Calculated properties

Crystal  Symmetry  Case  Method  Remark  Result  experiment
Ru5PtGa6  Immm  (101) surface  RPBE  -  WF 4.3 eV  -
HfAsS  Immm  -  r2SCAN  -  E$_f$ -1.4 eV per atom  -
SrMg$_7$Cd$_8$Te$_8$Se$_8$  P1  -  HSEsol  -  E$_f$ -1.0 eV per atom  -
YAlGeO$_5$ (121)  Pbam  -  r2SCAN  -  γ$_{surf}$ 1.5 J m⁻²  -
Sr2MgN2  I4/mmm  neutral N vacancy  r2SCAN  -  change in total cell magnetization due to one vacancy 0.00 Bohr magnetons  -
MgAl$_2$S$_4$  R$\bar{3}$m  -  r2SCAN+rVV10  -  volume 21 A^3/atom  MgAl2S4 (Pnma): volume = 19.10 Å³/atom (diffraction)
CrRh$_5$  Cmmm  -  OFR2  the magnetic order is undecided  magnitude of the spin polarization at the Fermi level 0.00 %  -
Pt$_4$SeS$_3$  P$\bar{4}$m2  -  r2SCAN+rVV10  -  density ρ 10.36 g/cm3; energy above the lowest-energy combination of other phases 22 meV per atom; cohesive energy per atom 5.01 eV per atom  -